Experiment gives ScVO4 (I41/amd) an optical gap of 3.49 eV (77 K, lowest band of the luminescence excitation spectrum). ScVO4 (C2/c) was studied in DFT-HSE06, where its calculated widest gap in the density of states around E_F equals 4.114 eV and its calculated occupied-unoccupied gap equals 4.114 eV.
Within PBEsol+DMFT, Ta substituting for Ti in Mg2ZrTiO6 (P4mm) (1 in 4) is found to have a largest long-lived d-shell local moment in the paramagnetic state of 0.205 μB and a max. instantaneous d moment of 1.244 μB.
Within HSE12s, the (10-10) facet of PtMo2C (P-3m1, trigonal) (7.5 Å thick film) is found to have a work function of 4.3 eV.
The (100) facet of SnHgCs2Te4 (I-42m, tetragonal) (9.0 Å thick film) was studied in r²SCAN+D3(BJ), where its E_vac − E_VBM equals 5.3 eV.
Bi(Sb) in CuHf5Sb3 (P6_3/mcm, hexagonal) (1 in every 12 substituted) was studied in HISS, where its N(E) within ~0.4 eV of E_F equals 0.407 states/eV per atom.
In the lab, GeO2 (rutile structure, P42/mnm) shows a density of 6.279 g/cm³ (298 K). GeO2 (Ibam, orthorhombic) was studied in DFT-r2SCAN, where its mass density equals 3.961 g/cc, its mean nearest-neighbor separation equals 1.734 Å, its unit cell dimension a equals 4.875 Å, its lattice parameter b equals 11.36 Å, its length of lattice vector c equals 9.507 Å and its average bond length from Ge to its 4 closest atoms equals 1.739 Å.
The (10-10) facet of AlK2F6 (P-3m1, trigonal) (9.7 Å thick film) was studied in DFT-PBEsol, where its work function equals 7.4 eV.
Within DFT-HSE06, the (001) facet of Sr8N4O (F-43m, cubic) (16.2 Å thick film) is found to have a work function of 2.6 eV.